Calculations on FeLiSe2 (I-42d, tetragonal) with r2SCAN meta-GGA yield a max. atomic moment of 3.50 Bohr magnetons, a saturation magnetic polarisation J_s of 0.00 T and an energetic preference for ferromagnetism over the lowest-lying alternative ordering of -443.3 meV per magnetic atom.
Calculations on CuFrF3 (Pbcn, orthorhombic) with r2SCAN meta-GGA (remark: the magnetic order is undecided) yield a max. atomic moment of 0.75 Bohr magnetons, a saturation magnetic polarisation J_s of 0.12 T and an energetic preference for ferromagnetism over the lowest-lying alternative ordering of 0.0 meV per magnetic atom.
Calculations on MoNiF6 (Fm-3m, cubic) with r2SCAN meta-GGA yield a max. atomic moment of 1.73 Bohr magnetons, a saturation magnetic polarisation J_s of 0.38 T and an energetic preference for ferromagnetism over the lowest-lying alternative ordering of 7 meV per magnetic atom.
Calculations on Rh2LaTe2 (I4/mmm, tetragonal) with r2SCAN meta-GGA yield a max. atomic moment of 0.52 Bohr magnetons, a saturation magnetic polarisation J_s of 0.00 T, a Fermi-level spin polarization magnitude of 0.0 % and an energetic preference for ferromagnetism over the lowest-lying alternative ordering of -11.5 meV per magnetic atom.
Calculations on AlNi2CaO6 (C2, monoclinic) with r²SCAN+rVV10 (remark: the magnetic order is undecided) yield a max. atomic moment of 0.80 Bohr magnetons, a saturation magnetic polarisation J_s of 0.00 T and an energetic preference for ferromagnetism over the lowest-lying alternative ordering of -1 meV per magnetic atom.
Calculations on Pd2CuNa6O6 (Immm, orthorhombic) with r2SCAN meta-GGA yield a max. atomic moment of 0.63 Bohr magnetons, a saturation magnetic polarisation J_s of 0.00 T and an energetic preference for ferromagnetism over the lowest-lying alternative ordering of -1.9 meV per magnetic atom.
With r2SCAN meta-GGA, we obtain for NaTcSi2O6 (C2/c) (remark: the magnetic order is undecided) a max. atomic moment of 1.25 Bohr magnetons, a saturation magnetic polarisation J_s of 0.21 T and an energetic preference for ferromagnetism over the lowest-lying alternative ordering of 0.0 meV per magnetic atom.
Calculations on USbTe (P4/nmm) with r2SCAN meta-GGA (remark: the magnetic order is undecided) yield a max. atomic moment of 2.63 Bohr magnetons, a saturation magnetic polarisation J_s of 0.36 T, a Fermi-level spin polarization magnitude of 79 % and an energetic preference for ferromagnetism over the lowest-lying alternative ordering of 2 meV per magnetic atom. Experimentally, it has an ordered moment of 1.93 μB (tetragonal P4/nmm, single crystal, for U, magnetization) and a saturation moment per atom of 0.6433 μB (2 K, vibrating-sample magnetometry).
Calculations on tavorite-type FeSO5H (C2/c, monoclinic) with r²SCAN+U yield a max. atomic moment of 4.03 Bohr magnetons, a saturation magnetic polarisation J_s of 0.00 T and an energetic preference for ferromagnetism over the lowest-lying alternative ordering of -79 meV per magnetic atom. When FeSO5H (Pnma) is measured, the ordered moment is 4.55 μB (for Fe, 4.2 K, neutron powder diffraction).
With r2SCAN meta-GGA, we obtain for Fe11Al5O24 (P1) a max. atomic moment of 3.81 Bohr magnetons, a saturation magnetic polarisation J_s of 0.00 T and an energetic preference for ferromagnetism over the lowest-lying alternative ordering of -221 meV per magnetic atom.
Calculations on VCrO2F (Cc, monoclinic) with r²SCAN+rVV10 yield a max. atomic moment of 2.56 Bohr magnetons, a saturation magnetic polarisation J_s of 0.17 T and an energetic preference for ferromagnetism over the lowest-lying alternative ordering of -46 meV per magnetic atom.
With r²SCAN+U, we obtain for Nb3Fe4RbO12 (P1, triclinic) a max. atomic moment of 3.35 Bohr magnetons, a saturation magnetic polarisation J_s of 0.00 T and an energetic preference for ferromagnetism over the lowest-lying alternative ordering of -53 meV per magnetic atom.